rubidium calcium chloride (space group P4/mbm) by r2SCAN -> E_f -2.56 eV per atom
Hf2MnAu9 (space group P4/mmm) by PET-OMat-S (machine-learned potential) -> incompressibility 130 GPa
Nb4Ga3 (space group I4/mmm) by PBEsol -> theoretical electronic band gap 0.00 eV
KCuH3 (space group I4/mmm), on the lattice of KAuH3 by HSE06 -> theoretical electronic band gap 2.37 eV
CaLi4As2 (space group R-3m) by PBEsol -> orientationally averaged effective hole mass (harmonic average) 0.320 m₀
RbIrSbO6 (space group P312), +3.6% shear strain between [11-20] and [0001] by vdW-DF-C09 -> electronic DOS in a window of about ±0.2 eV centered on the Fermi energy 0.692 states/eV per atom, spin polarization P close to the Fermi level 34.20 %, maximum atom-resolved spin moment 0.661 μ_B
Ag2VGaO4 (space group C2/m) by r2SCAN -> volume per atom 12.1 Å³ per atom
Li2NbF6 (space group P312) by SCAN (remark: doubtful: it includes the strain energy of another functional's geometry) -> E_f -3.19 eV per atom
CoRuNi4Zn2C2 (space group I4/mmm) by SCAN -> electronic DOS in a window of about ±0.2 eV centered on the Fermi energy 0.513 states/eV per atom
ordered AlP0.2As0.8 (space group R-3m) by PBEsol -> electronic DOS in a window of about ±0.2 eV centered on the Fermi energy 0.354 states/eV per atom
YScCTe (space group P63mc) by PBEsol -> electronic DOS in a window of about ±0.2 eV centered on the Fermi energy 0.275 states/eV per atom, G_Hill 58.45 GPa, Young's modulus E in the Hill approximation 146.7 GPa, elastic modulus C11 159.6 GPa, elastic modulus C12 56.63 GPa, elastic modulus C13 72.09 GPa
Sc2InSe (space group R3m) by r2SCAN -> calculated density 5.200 g/cm³, mean distance to the closest neighbouring atom 2.776 Å, lattice parameter a 3.652 Å, c-axis lattice parameter 23.54 Å, average distance from the Se site to its 6 nearest neighbors 2.674 Å
Pt5PdS12 (space group C2/m), +1.6% uniaxial strain along [100] by r2SCAN+D3(BJ) (remark: doubtful) -> orientationally averaged effective hole mass (harmonic average) 1.635 m₀
rock-salt indium arsenide, on the lattice of InP by HSEsol -> elastic modulus C44 24.26 GPa, Poisson's ratio (Hill) 0.344, speed of sound (longitudinal, polycrystalline) 4.830 km/s, vt (polycrystal) 2.358 km/s, elastic-constant Debye temperature TD 290.3 K; vs observed: unstrained InAs (F-43m): Poisson's ratio 0.282 (isotropic average of measured elastic constants), longitudinal speed of sound 4.2 km/s, transverse speed of sound 2.35 km/s, Debye temperature 249 K (bulk value)
CrMn3 (space group Pm-3m) by PBEsol -> calculated density 8.498 g/cm³, mean distance to the closest neighbouring atom 2.465 Å, lattice parameter a 3.486 Å, average distance from the Mn site to its 12 nearest neighbors 2.465 Å
Ca2Rh3Zn (space group R-3m), -1% uniaxial strain along [0001] by PET-MAD-S 1.6 (machine-learned potential) -> volume per atom 17.6 Å³ per atom
ordered In0.25Ga0.75P0.25Sb0.75 (space group Amm2) by PBEsol -> elastic-constant Debye temperature TD 256.8 K
TaCoNi2 (space group Amm2), +3% biaxial strain in the (001) plane by PBEsol (remark: doubtful: two programs disagree under PBEsol) -> index of refraction at 589 nm 4.776, extinction coefficient at 589 nm 4.162, extinction coefficient at 193 nm 2.432
Ir2Rh4Al3Ge3 (space group Pmmm) by LDA -> electronic DOS in a window of about ±0.4 eV centered on the Fermi energy 0.358 states/eV per atom
V3CoNi3Si5 (space group R3m) by r2SCAN (remark: doubtful: it includes the strain energy of another functional's geometry) -> E_f -0.29 eV per atom
Y2ZrO3 (space group P-3m1) by MACE-MPA-0 (machine-learned potential) -> G_Hill 37.22 GPa, Young's modulus E in the Hill approximation 103.2 GPa, elastic modulus C11 198.7 GPa, elastic modulus C12 128.7 GPa, elastic modulus C13 126.8 GPa, elastic modulus C33 202.8 GPa
krypton difluoride (space group P42/mnm), at 4 GPa by r2SCAN+D4 -> relative enthalpy ΔH vs. the I4/mmm polymorph 50.37 meV per atom
ThBi (space group P63/mmc) by r2SCAN+SOC -> incompressibility 68 GPa
MgLa2O4 (space group Cmce) by DD-RSH-CAM -> theoretical electronic band gap 5.88 eV